Within r2SCAN+rVV10, GaLiO2 (#33) is found to have a computed smallest valence-to-conduction band separation at the same k-point of 3.94 eV. Measurements on it find a band gap of 5.6 eV (orthorhombic).

ReO3-type F3Sc was studied in PBE+D3, where its computed band gap Eg equals 6.20 eV.

FeNbSb (#216) was studied in GGA-PBEsol, where its unit-cell edge length a equals 5.889 angstrom. Experimentally, FeNbSb (F-43m) has a = 5.953 Å (polycrystal, X-ray diffraction).

Within r²SCAN, CCsNS (#62) is found to have a single-crystal elastic constant C33 of 27.5 GPa, a single-crystal elastic constant C44 of 2.5 GPa and a single-crystal elastic constant C66 of 3.3 GPa.